- zinc-blende cadmium telluride in F-43m: HSE06+D3 C33 56.9 GPa, C44 20.6 GPa, C66 20.6 GPa; vs lab value: C44 = 19.9 GPa (cubic, single crystal)
- zinc-blende aluminum phosphide in F-43m: vdW-DF-cx C33 127 GPa, C44 60.2 GPa, C66 60.2 GPa
- NbIr in P4/mmm: r²SCAN+rVV10 C33 484 GPa, C44 142 GPa, C66 50.7 GPa
- hexavanadium tridecaoxide (V₆O₁₃) in C2/m: r²SCAN+D4 C33 280 GPa, C44 64.1 GPa, C66 55.2 GPa
- B20 CoSi in P213: HSEsol C33 457 GPa, C44 147 GPa, C66 147 GPa; vs lab value: C44 = 115.9 GPa (single crystal, 300 K)
- B2 NiAl in Pm-3m: r²SCAN+D3 C33 243 GPa, C44 143 GPa, C66 143 GPa; vs lab value: C44 = 116.8 GPa (single crystal)
- diopside (calcium magnesium metasilicate) in C2/c: SCAN C33 282 GPa, C44 81.4 GPa, C66 78.4 GPa
- reedmergnerite (NaSi₃BO₈): PBE+D3 C33 114 GPa, C44 56.2 GPa, C66 36.7 GPa
- Bi2ZnB2O7 in Pba2: PBE+D3 C33 172 GPa, C44 55.5 GPa, C66 45.4 GPa
- δ-aluminum oxyhydroxide in Pmn2₁: r²SCAN+rVV10 C33 375 GPa, C44 179 GPa, C66 135 GPa
- scheelite lithium lutetium fluoride: r²SCAN0 C33 190 GPa, C44 45.5 GPa, C66 24.5 GPa
- Tb3Fe5O12 in Ia-3d: PBE0 C33 276 GPa, C44 78.9 GPa, C66 78.9 GPa